Computed values

HfNi₂Sb(101̄0) (P6₃/mmc), 7.2 Å thick film by MACE-MPA-0 (machine-learned potential) → E_surf 1.78 J/m2
InAlPAs(112̄0) (R3m), 4.1 Å thick film by HSE06@PBE → calculated smallest valence-to-conduction band gap at the same k-point 2.684 eV
MoAl₅ (R3̄c), neutral Mo-on-Al antisite defect (MoAl) (next to 10 Al and 2 Mo), 48-atom simulation cell, Al-rich chemical potentials by PBE → energy of formation 2.18 eV
ThRu₃B₂ (P6/mmm) by r2SCAN → V/N 13.5 Å³/atom; vs measured: volume = 13.54 Å³/atom (diffraction)
MnSe2 (Pa-3), neutral Mn vacancy, 24-atom cell by PBEsol (remark: not the ground state) → average displacement of first-nearest-neighbor atoms away from the defect site 0.066 Å, maximum host-atom displacement 0.070 Å
SnSi2Ge3 (I-4m2) by HSE06@PBE → calculated electronic band gap 0.76 eV
Al₂AsSb(112̄0) (R3m), 14.6 Å thick film by WC → electron affinity χ 4.42 eV
Ti₂Ag, (001) surface slab, approx. thickness 12 Å, Hf instead of the outermost Ti by r2SCAN → calculated electronic band gap 0.00 eV
CoCuSn₂ (P3̄m1) by PBEsol → density of states N(E) averaged over approximately EF ± 0.2 eV 0.636 states/eV per atom, mean magnitude of the group velocity on the Fermi surface 5.456 10⁵ m/s
Hf₂Ta₃(110) (C2/m), 8.8 Å thick film by PBEsol → density of states N(E) averaged over approximately EF ± 0.2 eV 1.319 states/eV per atom
ε-HfH2 (I4/mmm), neutral Hf interstitial, 24-atom cell by r2SCAN → maximum host-atom displacement 1.062 Å
SnSi₄Ge₅ (Cm) by r2SCAN → unit-cell edge length a 13.24 Å, length of lattice vector b 3.997 Å, lattice constant c 9.792 Å
Hf₂Zr₂Ni₇Ge₆ (Fmmm) by r2SCAN (remark: doubtful: it includes the strain energy of another functional's geometry) → E_form -0.61 eV per atom
2H-AlP(112̄0), 9.7 Å thick film by HSE06@PBE → E_vac − E_VBM 6.25 eV
Cu₆Zn(112̄0) (R3̄m), 3.8 Å thick film by WC → density of states N(E) averaged over approximately EF ± 0.2 eV 0.333 states/eV per atom
rutile TiO₂, neutral H at an interstitial site (Hᵢ), 24-atom supercell by LDA → calculated widest band gap in the vicinity of the Fermi level 2.111 eV, calculated energy separation between the highest filled and lowest empty states 0.000 eV; vs measured: undoped TiO2 (rutile, P42/mnm): band gap = 3.05 eV (crystalline)
ReMoO₆ (P4mm), neutral O vacancy (VO) (next to 1 Mo and 1 Re), 32-atom supercell by PBE → average displacement of first-nearest-neighbor atoms away from the defect site 0.154 Å, maximum host-atom displacement 0.316 Å
HfSn₃C₄ (P4̄3m) by PBE → E_form 0.53 eV per atom
ZnS (Cm), Sb atom occupying a S lattice site (SbS) (site 1 of 5), 1 out of 15 by TPSS (remark: doubtful: it includes the strain energy of another functional's geometry) → substitution energy 3.11 eV
θ-TaN(112̄0) (P6̄m2), 8.8 Å thick film by PBE (remark: doubtful: it includes the strain energy of another functional's geometry) → E_surf 3.29 J/m2
InAlSb2 (R3m) by HSE06@PBE → calculated widest band gap in the vicinity of the Fermi level 0.875 eV, calculated energy separation between the highest filled and lowest empty states 0.875 eV
Ta6AlSiC4 (P-6m2) by r2SCAN+rVV10 → density of states N(E) averaged over approximately EF ± 0.4 eV 0.304 states/eV per atom
WSeTe (P3̄m1), atomically thin sheet, 2-layer stack by HSE06@PBE → E_vac − E_VBM 5.31 eV
Pb₂SeTe(112̄0) (R3̄m), 6.8 Å thick film by PBE → E_surf 0.45 J/m2